Simulation summary

Au4 Sn4 Y3 (space group Immm)
functional: r²SCAN
cell volume per atom: 23 Å3/atom

Cr1 Cu1 Ir1 O6 (space group Cc)
functional: r2SCAN+U
cell volume per atom: 10 Å3/atom

Cr3Ni12Zn (space group P4/mmm)
functional: r²SCAN
cell volume per atom: 11 Å3/atom

Mg1 Mn5 O24 P6 Ti1 (space group P1)
functional: r2SCAN+U
cell volume per atom: 13 Å3/atom

Au2Zn4Ga (space group C2/m)
functional: r²SCAN
cell volume per atom: 16 Å3/atom

K3 Rb3 S2 Te4 (space group P-62m)
functional: r2SCAN+rVV10
cell volume per atom: 40 Å3/atom

CsMnBr2Cl (space group P4/mmm)
functional: r2SCAN+U+rVV10
cell volume per atom: 30 Å3/atom

Ca2 La1 Ni6 Zn9 (space group P6/mmm)
functional: r²SCAN
cell volume per atom: 16 Å3/atom

Ir2 Nb1 Ni1 (space group P4/mmm)
functional: r²SCAN
cell volume per atom: 14 Å3/atom

BaSrIr2 (space group Amm2)
functional: r²SCAN
cell volume per atom: 30 Å3/atom

C3H12Ag2Br2N6S3 (space group P2/c)
functional: r2SCAN+rVV10
cell volume per atom: 12 Å3/atom
measured: volume = 12.72 Å³/atom (100 K, diffraction)

Nb2Ni9Cu (space group P4/mmm)
functional: r²SCAN
cell volume per atom: 12 Å3/atom

BiNiO3 (space group R3)
functional: r2SCAN+U
cell volume per atom: 12 Å3/atom

Sn10 Y11 (space group I4/mmm)
functional: r²SCAN
cell volume per atom: 28 Å3/atom

CdAl2Se2S2 (space group C2)
functional: r²SCAN
cell volume per atom: 24 Å3/atom

La6Al2CO (space group Fm-3m)
functional: r²SCAN
cell volume per atom: 27 Å3/atom